chalcopyrite SnMgSb₂, Ca_{Mg} center, 1 in 10 by HSE06 → theoretical widest band gap in the vicinity of the Fermi level 1.050 eV, theoretical gap between the highest occupied and lowest unoccupied levels 1.050 eV
(100) monoclinic Sn₂CaRb₂Se₄ surface (C2/m), 7.7 Å film by HSE06 → theoretical direct band gap 2.112 eV
orthorhombic Pd₆Y₂PS₇ (I222), middle pair by OFR2 → DOS near E_F (about ±0.4 eV) 0.249 states/eV per atom
corundum-type Ta₂Mg₄O₉ (P-3c1) by HSE06 → atomic volume 11 Å^3/atom [measured: volume 10.82 Å³/atom (diffraction)]